First-principles data

rubidium cerium yttrium telluride Rb₃CeY₂Te₆ [C2/m, no. 12]
functional: HSE06
calculated least direct gap: 2.65 eV

rubidium actinium plutonium telluride Rb₃AcPu₂Te₆ [C2/m, no. 12]
functional: HSE06
calculated least direct gap: 1.79 eV

C12H12HgI2N2 [P-1]
functional: HSE06
calculated least direct gap: 3.31 eV
calculated band gap with spin-orbit coupling: 3.01 eV
calculated least direct gap with spin-orbit coupling: 3.12 eV

CO2 [R-3c]
functional: HSE06
calculated least direct gap: 8.61 eV
calculated band gap with spin-orbit coupling: 8.50 eV

K2Pu3Cl8 [C2/m]
functional: HSE06
calculated least direct gap: 0.52 eV

C22H24O6S2 [P-1]
functional: HSE06
calculated least direct gap: 4.43 eV
calculated band gap with spin-orbit coupling: 4.43 eV

rubidium erbium thulium telluride Rb₃ErTm₂Te₆ [C2/m, no. 12]
functional: HSE06
remark: 4f levels left out
calculated least direct gap: 2.70 eV

C₁₂H₅Cl₂F₄Hg₂NO₂ [P2₁, no. 4]
functional: r2SCAN+rVV10
calculated least direct gap: 2.81 eV
calculated band gap with spin-orbit coupling: 2.77 eV

Ba(OH)₂·H₂O [Pmc2₁, no. 26]
functional: HSE06
calculated least direct gap: 6.13 eV
calculated band gap with spin-orbit coupling: 6.13 eV

NdErSe3 [Cmcm]
functional: HSE06
remark: 4f levels left out
calculated least direct gap: 1.56 eV

orthorhombic Cu₈SiS₆
functional: HSE06
calculated least direct gap: 1.99 eV
calculated band gap with spin-orbit coupling: 1.97 eV
lab value: Cu8SiS6 (phase matching PDF 00-039-1198, Pmn21): band gap = 1.84 eV (film, photoluminescence)

Be2C [Fm-3m]
functional: GW (G0W0 from r2SCAN)
calculated least direct gap: 5.56 eV
quasiparticle weight at valence top: 0.81
quasiparticle weight at conduction bottom: 0.83

RbCoVSe3 [P21/m]
functional: HSE06
calculated least direct gap: 1.10 eV

SnH₂I₂ [C2/m, no. 12]
functional: r2SCAN+rVV10
calculated least direct gap: 2.21 eV
calculated band gap with spin-orbit coupling: 1.67 eV

RbLiFeSe2 [I-4m2]
functional: r2SCAN
calculated least direct gap: 0.75 eV

C₈H₂Ni₂O₆ [R3̄, no. 148]
functional: HSE06
calculated least direct gap: 2.88 eV

C₁₇H₁₉NO₂S [Cc, no. 9]
functional: HSE06
calculated least direct gap: 3.82 eV
calculated band gap with spin-orbit coupling: 3.82 eV

CaNi(SeO₄)₂ [R3̄, no. 148]
functional: HSE06
calculated least direct gap: 5.28 eV

C22H42Si2 [P-1]
functional: HSE06
calculated least direct gap: 4.60 eV
calculated band gap with spin-orbit coupling: 4.60 eV

rubidium samarium indium iodide Rb₂SmInI₆ [R3, no. 146]
functional: HSE06
remark: 4f levels left out
calculated least direct gap: 3.07 eV

palladium plutonium oxide PdPuO₄ [P2₁/c, no. 14]
functional: HSE06
calculated least direct gap: 1.97 eV

NaAg₂TeCl₈ [P2/m, no. 10]
functional: HSE06
calculated least direct gap: 0.36 eV

bismuth rhodium oxide BiRhO₃ [C2/m, no. 12]
functional: HSE06
calculated least direct gap: 2.28 eV
calculated band gap with spin-orbit coupling: 1.54 eV
calculated least direct gap with spin-orbit coupling: 2.24 eV
lab value: BiRhO3 (Pnma): band gap = 1.3 eV (powder, diffuse reflectance)

Cu₃AsS₃ [C2/c, no. 15]
functional: HSE06
calculated least direct gap: 2.11 eV
calculated band gap with spin-orbit coupling: 1.80 eV
lab value: Cu3AsS3 (I-43m): band gap = 1.0 eV (approximate)

barium magnesium tungsten oxide Ba₃MgW₂O₉ [C2, no. 5]
functional: HSE06
calculated least direct gap: 0.86 eV

UBr₂F₂ [C2/m, no. 12]
functional: r2SCAN+rVV10
calculated least direct gap: 0.97 eV
calculated band gap with spin-orbit coupling: 0.80 eV

RbLiSbCl₆ [P312, no. 149]
functional: r2SCAN+rVV10
calculated least direct gap: 0.47 eV
calculated band gap with spin-orbit coupling: 0.35 eV

cubic potassium bismuthate [Pn3̄, no. 201]
functional: HSE06
calculated least direct gap: 2.12 eV
calculated band gap with spin-orbit coupling: 2.10 eV
calculated least direct gap with spin-orbit coupling: 2.17 eV
lab value: KBiO3 (phase not stated): band gap = 2.04 eV

CuSeO₄ (copper selenate) [C2/c, no. 15]
functional: HSE06
calculated least direct gap: 4.50 eV

lithium calcium cobalt hydride LiCa₂CoH₆ [Fm3̄m, no. 225]
functional: HSE06
calculated least direct gap: 2.11 eV

potassium sodium tantalum chloride KNaTaCl₆ [P3̄1c, no. 163]
functional: HSE06
calculated least direct gap: 1.41 eV

K2OsCdH6 [P-3m1]
functional: r2SCAN
calculated least direct gap: 2.68 eV
calculated band gap with spin-orbit coupling: 2.27 eV